Mg8Be8PbSn15P32 (P-4)
functional: r2SCANh
theoretical energy band gap: 1.52 eV

Ti₂CSe₂ (P3̄m1, no. 164)
functional: r2SCAN
atomic volume: 17.1 Å^3/atom

MgZnAlO₂(BO₃) (P2/m, no. 10), (100)-oriented surface
functional: r2SCAN
remark: may be polar
specific surface energy: 1.79 J/m^2

KPd₄Se₂Br₄ (P4̄2m, no. 111)
functional: r2SCAN
K0: 30 GPa

LiAlTa₂WO₁₀ (P4̄2₁m, no. 113)
functional: r2SCAN
formation energy: -2.87 eV per atom

DyAl3C3 (Pnma)
functional: r2SCAN+rVV10
atomic volume: 12.4 Å^3/atom

CuGa₂O₂(PO₄) (C2/c, no. 15)
functional: the study of doping limits (r2SCAN, against HSE06's band edges)
p-type doping limit relative to the valence band maximum: -1.14 eV
depth of the n-type pinning level below the bottom of the conduction band: 1.24 eV

Zr₂Sb₂N (P3̄m1, no. 164)
functional: r2SCAN
atomic volume: 21.3 Å^3/atom

Ni₇AlP (Pmmm, no. 47), (100)-oriented surface, NM calculation
functional: LDA
specific surface energy: 2.55 J/m^2

Mn₂HfO₆ (P3̄1m, no. 162)
functional: r2SCAN
K0: 241 GPa

CaZn₄Al₁₀Te₂₀ (I4̄, no. 82)
functional: HSE06
theoretical band gap including spin-orbit coupling: 2.36 eV
calculated density: 4.62 g/cm3
decomposition energy (negative if stable): 23 meV/atom

Ti₇In₂Ga₂B₈ (P6̄m2, no. 187), (0001)-oriented surface
functional: r2SCAN
specific surface energy: 0.35 J/m^2

CuCrO2 (P63/mmc)
functional: r2SCAN+U
formation energy: -1.76 eV per atom
observed: CuCrO2 (delafossite 3R, R-3m): formation enthalpy -670.8 kJ/mol (powder, 298 K, third-law analysis of literature emf data with measured heat capacity)

Sc6Cu17Al7 (Fm-3m)
functional: r2SCAN
K0: 121 GPa

AgHfTi₂S₆ (P3̄1m, no. 162)
functional: r2SCAN
magnetic moment per atom: 0.00 μB per atom

LaTa₃N₆ (P2₁/m, no. 11)
functional: r2SCAN
formation energy: -1.32 eV per atom

W(AsO3)(AsO4) (P3)
functional: r2SCAN+U
first-step weight loss due to O₂ release: 3.6 %

Na₂BiCu₄O₈ (Ibam, no. 72)
functional: r2SCANh
theoretical energy band gap: 0.00 eV

PdCO₃ (P2₁/m, no. 11)
functional: HSE06+D3
atomic volume: 11.8 Å^3/atom

AgAu₂Al₃O₆ (C2/m, no. 12)
functional: HSE06
theoretical energy band gap: 1.87 eV

MgBeS₂ (I4̄2d, no. 122)
functional: r2SCAN
remark: no self-trapped carrier was found
self-trapping energy for holes: 0.00 eV

KSnPS4 (P21)
functional: r2SCAN
calculated density: 2.87 g/cm3
decomposition energy (negative if stable): -3 meV/atom
cohesive energy of the solid: 3.50 eV per atom
observed: KSnPS4 (phase not stated): density 3.011 g/cm³ (single crystal, 100 K, calculated from X-ray cell)

Ti₈Ge₁₆O₄₇Se (P1, no. 1), (11̄0)-oriented surface
functional: r2SCAN
specific surface energy: 0.60 J/m^2

Sc4Cu7Be (P-3m1), (01-11) surface
functional: r2SCAN
work function φ: 3.28 eV

CdAu₂O₄ (I4₁/a, no. 88)
functional: HSE06
theoretical energy band gap: 2.98 eV

HfIn2SiTe (P4/nmm)
functional: r2SCAN+rVV10
formation energy: -0.45 eV per atom

Y2Mn2B7C (Pmc21), (010) surface
functional: r2SCAN
specific surface energy: 1.99 J/m^2

ordered W₀.₅Mo₀.₅O₃ (P2₁, no. 4)
functional: r2SCAN+rVV10
modulus of elasticity in shear: 51 GPa
Young's modulus: 113 GPa

Hf₄PbB₇ (P6̄m2, no. 187)
functional: r2SCAN
formation energy: -0.92 eV per atom

NiAs-type BaO (P63/mmc)
functional: r2SCAN+rVV10
calculated density: 6.11 g/cm3
cohesive energy of the solid: 5.25 eV per atom
observed: BaO (Fm-3m): density 5.992 g/cm³, cohesive energy 5.12 eV per atom (atomization enthalpy at 298 K, from measured heats, thermochemical cycle)

ordered CsBa₀.₅Sr₀.₅SiTe₃ (C2, no. 5)
functional: r2SCAN
atomic volume: 44.5 Å^3/atom

CaB₅C₂N₂H₃ (Cm, no. 8)
functional: HSE06
atomic volume: 9.0 Å^3/atom